DFT results

- (112̄0) BaSrNCl surface (R3m, rhombohedral), 7.9 Å film: GGA-PBEsol EA 1.3 eV
- Ti₂Co₃Al (Cmmm, orthorhombic): GGA-PBEsol bulk modulus B 184 GPa
- (112̄0) HgGa₄Sb₄Te surface (R3m, rhombohedral), 8.7 Å film: r²SCAN surface energy σ 0.4 J m-2
- Sn₃SiO₈ (P3m1, trigonal): HSE volume 25 Å³ per atom
- (110) Rb₂VF₂Cl₄ surface (C2/m, monoclinic), 16.8 Å film: r²SCAN net magnetization 0.1 Bohr magnetons per atom
- (110) YSc₂In₂N₅ surface (I4/mmm, tetragonal), 9.3 Å film: vdW-DF3-opt2 calculated minimum direct band gap 0.183 eV
- MnS (I4̄m2, tetragonal), Fe atom occupying a Mn lattice site, 1 in 16: HSE (remark: doubtful) calculated largest energy gap near the Fermi level 3.212 eV
- Mg₄TiSiO₈ (C2/m, monoclinic), neutral native O interstitial, 28-atom cell: r²SCAN maximum host-atom displacement Δr_max 0.559 Å
- (101̄1) TiAl surface (R3̄m, rhombohedral), 10.0 Å film: HSE near-Fermi-level density of states (DOS, window half-width ≈ 0.2 eV) 0.620 states/eV per atom
- SrTiO3 (P21/m): r²SCAN volume 16 Å³ per atom; vs expt.: SrTiO3 (Pm-3m): volume = 11.85 Å³/atom (diffraction)
- Cd₃Hg₂Se₂Te₃ (Cm, monoclinic), Bi atom occupying a Te lattice site (next to 4 Cd), 1 in 9: r²SCAN substitutional energy 2.0 eV
- Al₈P₅Sb₃ (Amm2, orthorhombic), neutral P vacancy (site 1 of 4), 32-atom cell: r²SCAN mean outward displacement of first-shell atoms from the defect site -0.082 Å, maximum host-atom displacement Δr_max 0.291 Å
- Ga2SeS (R3m), sheet, 1 layer: HSE06@PBE calculated minimum direct band gap 3.280 eV
- (100) In₃Al₂N₂P₃ surface (Imm2, orthorhombic), 3.8 Å film: r²SCAN surface energy σ 0.7 J m-2
- (110) TiVC surface (I4̄2d, tetragonal), 7.3 Å film: WC (remark: doubtful: the cells may be in different spin or electronic states, so their differences needn't come from the stated change) near-Fermi-level density of states (DOS, window half-width ≈ 0.2 eV) 0.798 states/eV per atom
- Ba₆Mg₇ (R3̄m, rhombohedral), neutral Ba vacancy (14-fold site), 26-atom cell, Mg-rich: PET-OMat-S (machine-learned potential) defect formation energy 0.7 eV
- BaZnGa2Al (I-4m2), neutral Ba vacancy, 25-atom cell, from the pure elements: PET-OMat-S (machine-learned potential) defect formation energy 2.8 eV
- (100) BaPd₂Al₅ surface (Immm, orthorhombic), 10.4 Å film: HSE vacuum work function 3.8 eV
- (110) ZrTa₂NbN₄ surface (P4mm, tetragonal), 11.0 Å film: r²SCAN+D3(BJ)-ATM+SOC vacuum work function 2.6 eV
- (112̄0) Rb₃HCl₂ surface (P3̄m1, trigonal), 9.0 Å film: HSE12 calculated VBM–CBM gap 3.8 eV
- (010) CN surface (Pnnm, orthorhombic), 7.9 Å film: r²SCAN+D3(BJ) (remark: doubtful) vacuum work function 4.4 eV
- (112̄0) Ti₂InN surface (R3m, rhombohedral), 6.1 Å film: LDA calculated VBM–CBM gap 0.0 eV; vs expt.: bulk Ti2InN (Cr2AlC type, P63/mmc): band gap = 0 eV (a metal, no gap)
- AuCuIn, film with its surfaces parallel to the (001) planes, about 14 Å thick (on the ordered crystal's own axes), with Sn for the outermost In: HISS (remark: doubtful) vacuum work function 4.6 eV
- Ti₃C₂Si MAX phase, S atom occupying a C lattice site, 1 in 16: LDA (remark: doubtful: it includes the strain energy of another functional's geometry) substitutional energy -0.1 eV
- Sr2Ir3PtGa4 (P-4m2), Si substituting for Ga (site 1 of 3), 1 in 16: BEEF-vdW (remark: doubtful: it includes the strain energy of another functional's geometry) substitutional energy -0.4 eV
- MgAuF₅ (P1̄, triclinic), Ag atom occupying a Mg lattice site, 1 in 4: PBEsol+U net spin magnetization integrated over the cell 1 μ_B, largest local magnetic moment (spin contribution) 0.543 μ_B
- BaSr₃S₄ (Cmmm, orthorhombic), Te atom occupying a S lattice site (next to 1 Ba and 5 Sr), 1 in 16: r²SCAN calculated largest energy gap near the Fermi level 2.624 eV, calculated HOMO-LUMO energy gap ΔEHL 2.624 eV
- TiMnGe (Ima2, orthorhombic), Sc atom occupying a Ti lattice site (11-fold site), 1 in 12: GGA-PBEsol substitutional energy 0.3 eV
- TiNi₅Cu₂ (I4/mmm, tetragonal): EAM (force field) arithmetic mean of the Voigt and Reuss shear moduli 66.06 GPa, polycrystalline Young's modulus (Hill) 172.3 GPa, single-crystal elastic constant C11 195.2 GPa, single-crystal elastic constant C12 121.3 GPa, single-crystal elastic constant C13 123.0 GPa, single-crystal elastic constant C33 195.6 GPa
- Y₅Ni₂As (Fmmm, orthorhombic), neutral native Y interstitial, 32-atom cell: HISS near-Fermi-level density of states (DOS, window half-width ≈ 0.4 eV) 0.594 states/eV per atom
- RuB (I41md), (100) surface, 8.5 Å film: GGA-PBEsol surface energy σ 3.5 J m-2
- (0001) SnGe surface (P6₃/mmc, hexagonal), 7.1 Å film, hydrogen-capped: r²SCAN+D3(BJ) EA 4.3 eV